hybrid DFT (HSE06) run on Ba2CaSnTe4 [P2/m] finished: calculated minimum direct energy gap = 2.35 eV, calculated E_g (with SOC) = 2.01 eV, density = 5.16 g/cc, decomposition energy (negative if stable) = 45 meV per atom
hybrid DFT (HSE06) run on Ag2ZnSiO4 [Pc] finished: calculated minimum direct energy gap = 2.30 eV, calculated E_g (with SOC) = 2.17 eV, density = 5.87 g/cc, decomposition energy (negative if stable) = 12 meV per atom
hybrid DFT (HSE06) run on cubic Ge1 Os1 [P2₁3, #198] finished: calculated minimum direct energy gap = 0.99 eV, calculated E_g (with SOC) = 0.53 eV
hybrid DFT (HSE06) run on Sr7GeN6 [Pbcn] finished: calculated minimum direct energy gap = 2.17 eV
hybrid DFT (HSE06) run on triclinic O7 P2 V1 [P-1, #2] finished: calculated minimum direct energy gap = 2.67 eV
hybrid DFT (HSE06) run on rhombohedral Ag2 C2 Ca1 O6 [R-3, #148] finished: calculated minimum direct energy gap = 3.79 eV, calculated E_g (with SOC) = 3.27 eV
hybrid DFT (HSE06) run on Bi2W2O9 [Pbcn] finished: calculated minimum direct energy gap = 3.80 eV, calculated E_g (with SOC) = 3.68 eV, density = 8.62 g/cc, decomposition energy (negative if stable) = -1 meV per atom; vs measured: Bi2W2O9 (aurivillius-like): band gap 3.0 eV
hybrid DFT (HSE06) run on Cs3Sn2Cl7 [I4/mmm] finished: calculated minimum direct energy gap = 1.76 eV
HSE06+D3 run on Cs2Sn2Te5 [I-42m] finished: calculated minimum direct energy gap = 1.52 eV, density = 4.64 g/cc, decomposition energy (negative if stable) = 121 meV per atom
hybrid DFT (HSE06) run on trigonal ordered Ge₀.₅Si₀.₅O₂ [P3₁21, #152] finished: calculated minimum direct energy gap = 6.55 eV, calculated E_g (with SOC) = 6.45 eV
hybrid DFT (HSE06) run on α-Bi₂Ti₄O₁₁ finished: calculated minimum direct energy gap = 3.95 eV, calculated E_g (with SOC) = 3.59 eV; vs measured: optical gap 3.24 eV (monoclinic, powder, UV-Vis diffuse reflectance)
hybrid DFT (HSE06) run on rhombohedral Ca3 O13 Ta4 [R3m, #160] finished: calculated minimum direct energy gap = 4.71 eV, density = 6.15 g/cc, decomposition energy (negative if stable) = 120 meV per atom
hybrid DFT (HSE06) run on triclinic Ca2 O8 Zr3 [P-1, #2] finished: calculated minimum direct energy gap = 5.67 eV, density = 4.59 g/cc, decomposition energy (negative if stable) = 40 meV per atom
hybrid DFT (HSE06) run on cubic Al6 Fe1 Ge4 S12 [I-43m, #217] finished: calculated minimum direct energy gap = 1.80 eV, calculated E_g (with SOC) = 1.68 eV
hybrid DFT (HSE06) run on Ca2CuNbO6 [P21/c] finished: calculated minimum direct energy gap = 2.44 eV
hybrid DFT (HSE06) run on tetragonal ordered InAs₀.₈P₀.₂ [I-4, #82] finished: calculated minimum direct energy gap = 0.55 eV, calculated E_g (with SOC) = 0.44 eV
hybrid DFT (HSE06) run on orthorhombic Cd1 In2 N4 Sn1 [Pmc2₁, #26] finished: calculated minimum direct energy gap = 0.65 eV, calculated E_g (with SOC) = 0.65 eV
hybrid DFT (HSE06) run on monoclinic C3 N6 Y2 [C2/m, #12] finished: calculated minimum direct energy gap = 3.80 eV, density = 3.53 g/cc, decomposition energy (negative if stable) = 19 meV per atom
hybrid DFT (HSE06) run on MgZn3O4 [Pmn21] finished: calculated minimum direct energy gap = 3.21 eV; vs measured: MgZn3O4 (alloy, P63mc): band gap 3.83 eV (film, optical absorption)
r2SCAN+rVV10 run on hexagonal Cs3 Se1 Te1 [P-6, #174] finished: calculated minimum direct energy gap = 1.62 eV
hybrid DFT (HSE06) run on NiHfS2 [P3m1] finished: calculated minimum direct energy gap = 1.23 eV, calculated E_g (with SOC) = 0.66 eV
hybrid DFT (HSE06) run on Mn3In2Cl8 [P63/mmc] finished: calculated minimum direct energy gap = 3.65 eV
hybrid DFT (HSE06) run on trigonal Ba6 F6 O1 Se2 [P-31m, #162] finished: calculated minimum direct energy gap = 4.37 eV
DFT (r2SCAN) run on tetragonal Co2 Hf1 Li2 Si2 Zr1 [P-4m2, #115] finished: calculated minimum direct energy gap = 1.56 eV